DFT results

With HSE06, we obtain for the (0001) surface of CaSnO3 in R-3 (ending in Ca over 3 O, from the bulk band edges) an ionization potential of 5.15 eV. In the lab, CaSnO3 (Pnma) shows an ionisation energy of 8.305 eV (film, 12 nm, in situ UPS). Calculations on the (101̄) surface plane of SrNb₂O₆ in C2/m (O termination above O and Nb, from the bulk band edges) with r2SCAN yield an ionization potential of 7.39 eV. With r2SCAN+rVV10, we obtain for the (010) surface plane of Bi₂SeS₂ in Immm (Bi₂SeS₂ termination above Bi₂SeS₂, from the bulk band edges) an ionization potential of 5.29 eV. Calculations on the (100) surface plane of Y₃Cu₃Sb₄ in I4̄3d (half a plane of YCu termination above 2 Sb, from the bulk band edges) with r2SCAN yield an ionization potential of 4.24 eV.